First-principles data

With r2SCAN+D3(BJ)-ATM, we obtain for C24H16S2 in P21/c a volume of 9.7 Å³ per atom. Experiment gives it a volume of 10.14 Å³/atom (293 K, diffraction).

With PET-MAD-S 1.6 (machine-learned potential), we obtain for wadsleyite-type zinc silicate (ε_biax = -3.6% in the (100) plane) a volume of 9.5 Å³ per atom. When unstrained Zn2SiO4 (Imma) is measured, the volume is 9.90 Å³/atom (diffraction).

Calculations on Cr2GaC MAX phase in P63/mmc with PET-MAD-S 1.6 (machine-learned potential) yield a volume of 10.9 Å³ per atom.

Calculations on MnAl in Pm-3m (+1.5% uniaxial strain along [111]) with GGA-PBEsol yield a volume of 12.5 Å³ per atom.

Calculations on SrSn2Se3 in Immm (uniaxial [010] strain of -2.4%) with GGA-PBEsol yield a volume of 27.2 Å³ per atom.

With PET-OMAD-S (machine-learned potential), we obtain for InGa5BSb7 in R3m a volume of 27.7 Å³ per atom.

With OFR2, we obtain for ordered Ga0.5Al1.5NP in P3m1 a volume of 15.3 Å³ per atom.

Calculations on CoAl3 in P63/mmc (+2.25% uniaxial strain along [0001]) with MEAM (force field) yield a volume of 14.7 Å³ per atom.

Calculations on U2CoS5 in C2/c with GGA-PBEsol yield a volume of 17.4 Å³ per atom.

Calculations on C18H14O2S2 in P-1 (at 2 GPa) with rVV10 yield a volume of 9.2 Å³ per atom. In the lab, C18H14O2S2 (P-1) at ambient pressure shows a volume of 10.94 Å³/atom (293 K, diffraction).

With PET-OMat-S (machine-learned potential), we obtain for Ti4Pt5Al in P4/mmm a volume of 15.3 Å³ per atom.

Calculations on Sr3Al2Ge2 in Immm (-2.25% biaxial strain in the (100) plane) with GGA-PBEsol yield a volume of 26.6 Å³ per atom.

Calculations on BiMoN3 in Ama2 with PET-OMAD-S (machine-learned potential) yield a volume of 15.6 Å³ per atom.

Calculations on ordered AlSb0.5P0.5 in I-42d (at 1 gigapascals) with r²SCAN yield a volume of 25.4 Å³ per atom.

With GGA-PBEsol, we obtain for PdGeS in Pca21 (ε_biax = +0.75% in the (010) plane) a volume of 17.0 Å³ per atom.

Calculations on ordered Mg0.5Hg0.5PbAs2 in I-4 with MACE-MPA-0+D3(BJ) (machine-learned potential) yield a volume of 29.2 Å³ per atom.